When delafossite CoPdO2 (R-3m) is calculated with PBEsol, the elastic constant C33 is 574 GPa, the elastic constant C44 is 61.5 GPa and the elastic constant C66 is 100 GPa.

When Ni3Si (Pm-3m) is calculated with r²SCAN+D3, the elastic constant C33 is 364 GPa, the elastic constant C44 is 160 GPa and the elastic constant C66 is 160 GPa.

Measurements on TlCl (Pm-3m) find a C44 of 7.6 GPa (single crystal). We ran LAK on CsCl-type TlCl and found that its elastic constant C33 is 47.5 GPa, its elastic constant C44 is 8.2 GPa and its elastic constant C66 is 8.2 GPa.

When zircon-type HoPO4 is calculated with r²SCAN+D4, the elastic constant C33 is 397 GPa, the elastic constant C44 is 82.7 GPa and the elastic constant C66 is 19.3 GPa.

When cubic BaZrO3 is calculated with PBE0, the elastic constant C33 is 322 GPa, the elastic constant C44 is 93.2 GPa and the elastic constant C66 is 93.2 GPa.

We ran B3LYP on chalcopyrite CuInTe2 and found that its elastic constant C33 is 57.1 GPa, its elastic constant C44 is 28.3 GPa and its elastic constant C66 is 28.3 GPa.

When Au (Fm-3m) is measured, the C44 is 42 GPa (cubic, single crystal, 296.5 K). We ran PBEsol on Au (Fm-3m) and found that its elastic constant C33 is 194 GPa, its elastic constant C44 is 35.4 GPa and its elastic constant C66 is 35.4 GPa.

Experimentally, CeRhIn5 (P4/mmm) has a C33 of 141.4 GPa (tetragonal HoCoGa5 type, single crystal, 300 K, resonant ultrasound spectroscopy), a C44 of 43.4 GPa (tetragonal HoCoGa5 type, single crystal, 300 K, resonant ultrasound spectroscopy) and a C66 of 41.8 GPa (tetragonal HoCoGa5 type, single crystal, 300 K, resonant ultrasound spectroscopy). When CeRhIn5 (P4/mmm) is calculated with optB88-vdW, the elastic constant C33 is 116 GPa, the elastic constant C44 is 39.4 GPa and the elastic constant C66 is 36.1 GPa.